When LaYTa2O8 [C2, #5] is calculated with DFT (PBE), the mean atomic volume is 13.3 Å³ per atom.
We ran r2SCAN meta-GGA on CdZrNi2In [Cmmm, #65] and found that its mean atomic volume is 17.0 Å³ per atom.
We ran DFT (PBE) on Al2AsPO8 [I-4, #82] and found that its mean atomic volume is 16.5 Å³ per atom.
We ran DFT (PBE) on CoAg [R-3m, #166] and found that its mean atomic volume is 14.6 Å³ per atom.
We ran PBE+D3(BJ) on TiSn2S6 [C2/m, #12] and found that its mean atomic volume is 21.2 Å³ per atom.
We ran PET-MAD-S 1.6 (machine-learned potential) on Ga5AlN3As3 [Pm, #6] and found that its mean atomic volume is 16.3 Å³ per atom.
We ran DFT-LDA on boron nitride [P-6m2, #187] and found that its mean atomic volume is 8.7 Å³ per atom. Experimentally, BN (F-43m) has a volume of 5.91 Å³/atom (diffraction).
When CuSnO2 [P4mm, #99] is calculated with rev-vdW-DF2, the mean atomic volume is 15.5 Å³ per atom.
We ran DFT (PBEsol) on Mg2HgZnS4 [Pm] and found that its mean atomic volume is 22.3 Å³ per atom.
We ran PET-MAD-S 1.6 (machine-learned potential) on HfZrCu2Si4 [P4mm, #99] and found that its mean atomic volume is 15.2 Å³ per atom.
We ran DFT (PBEsol) on magnesium thioaluminate [Fd-3m, #227] and found that its mean atomic volume is 18.7 Å³ per atom. Measurements on MgAl2S4 (Pnma) find a volume of 19.10 Å³/atom (diffraction).
We ran MACE-MPA-0+D3(BJ) (machine-learned potential) on Ga3AlN4 [Cm, #8] and found that its mean atomic volume is 11.2 Å³ per atom.
When In6P2SbAs3 [Pm, #6] is calculated with DFT (PBEsol), the mean atomic volume is 28.2 Å³ per atom.
We ran PBE+D3(BJ) on HfZrBr4Cl4 [P2, #3] and found that its mean atomic volume is 30.0 Å³ per atom.
We ran optB86b-vdW on B2 rhodium aluminide [Pm-3m, #221] and found that its mean atomic volume is 13.3 Å³ per atom.
We ran DFT (PBEsol) on FeCo2Ni3Pd2 [Pm, #6] and found that its mean atomic volume is 11.7 Å³ per atom.
When rock-salt PbTe [Fm-3m] is calculated with WC, the mean atomic volume is 33.2 Å³ per atom. Experimentally, it has a volume of 33.73 Å³/atom (diffraction).
When Fe2Mn [I4/mmm] is calculated with MACE-MPA-0 (machine-learned potential), the mean atomic volume is 10.9 Å³ per atom.
When Na2SrCdSb2 [Pmc2_1, #26] is calculated with SevenNet-l3i5 (machine-learned potential), the mean atomic volume is 30.1 Å³ per atom.
When InGaSe2 [Pm] is calculated with PBE+D3(BJ), the mean atomic volume is 26.8 Å³ per atom.
When CuInW2O8 [C2/c, #15] is calculated with r2SCAN meta-GGA, the mean atomic volume is 11.6 Å³ per atom. In the lab, CuInW2O8 (C2/c) shows a volume of 11.68 Å³/atom (diffraction).
When CdHg4STe4 [Cm, #8] is calculated with Stillinger-Weber (force field), the mean atomic volume is 31.8 Å³ per atom.
When CSi3 [P3m1, #156] is calculated with DFT (PBE), the mean atomic volume is 14.9 Å³ per atom.
We ran PBEsol+D3 on LaB2O4Br [P-1] and found that its mean atomic volume is 13.5 Å³ per atom.
We ran r2SCAN meta-GGA on 211 MAX phase Zr2CAl and found that its mean atomic volume is 17.4 Å³ per atom.
We ran EAM (force field) on Ni3AgAl6 [P-3m1] and found that its mean atomic volume is 16.7 Å³ per atom.
When Ba4HgCdSn2 [R-3m, #166] is calculated with r²SCAN+rVV10, the mean atomic volume is 36.9 Å³ per atom.
When orthorhombic tridymite (silicon dioxide) [C222_1, #20] is calculated with DFT (PBE), the mean atomic volume is 15.7 Å³ per atom. Experiment gives it a volume of 15.08 Å³/atom (diffraction).
When Hf3SSe5 [Cm, #8] is calculated with r²SCAN+D3(BJ), the mean atomic volume is 24.8 Å³ per atom.
When 4H-Ag [P63/mmc] is calculated with EAM (force field), the mean atomic volume is 17.1 Å³ per atom. Measurements on it find a volume of 18.04 Å³/atom (diffraction).
When TiO2 [P6222] is calculated with r2SCAN meta-GGA, the mean atomic volume is 19.8 Å³ per atom. Experimentally, TiO2 (P42/mnm) has a volume of 10.38 Å³/atom (diffraction).
When silver(I) fluorosulfate [C2/m, #12] is calculated with SevenNet-l3i5+D3(BJ) (machine-learned potential), the mean atomic volume is 14.6 Å³ per atom.